Experiment gives unstrained SrTiO3 (Pm-3m) a volume of 11.91 Å³/atom (diffraction). Calculations on cubic SrTiO3 (space group Pm-3m, no. 221) (-1% biaxial strain in the (111) plane) with LDA yield a mean atomic volume of 11.3 Å^3/atom.

When unstrained LiTaO3 (R3c) is measured, the volume is 10.56 Å³/atom (diffraction). Calculations on LiNbO3-type LiTaO3 (+2.4% biaxial strain in the (0001) plane) with r²SCAN yield a mean atomic volume of 10.9 Å^3/atom.

With PBE+U, we obtain for Cr1 Li5 Na3 O6 (space group P63cm, no. 185) a mean atomic volume of 12.1 Å^3/atom.

With PET-OMat-S (machine-learned potential), we obtain for Hf1 Nb1 O6 Sr2 (space group P4/mmm, no. 123) (+0.75% uniaxial strain along [001]) a mean atomic volume of 14.0 Å^3/atom.

As measured, Na (Im-3m) at ambient pressure has a volume of 39.49 Å³/atom (293 K, diffraction). Calculations on body-centered cubic Na (at 4 GPa) with PET-OMat-S (machine-learned potential) yield a mean atomic volume of 27.5 Å^3/atom.

With GGA-PBE, we obtain for As4 Ga2 N1 P1 Sb4 (space group C222, no. 21) a mean atomic volume of 25.8 Å^3/atom.

Calculations on ordered InSe0.75S0.25 (space group P3m1, no. 156) with PBE+D3(BJ) yield a mean atomic volume of 28.6 Å^3/atom.

Calculations on L11 PtPd (space group R-3m, no. 166) (-3% biaxial strain in the (0001) plane) with GGA-PBE yield a mean atomic volume of 15.0 Å^3/atom.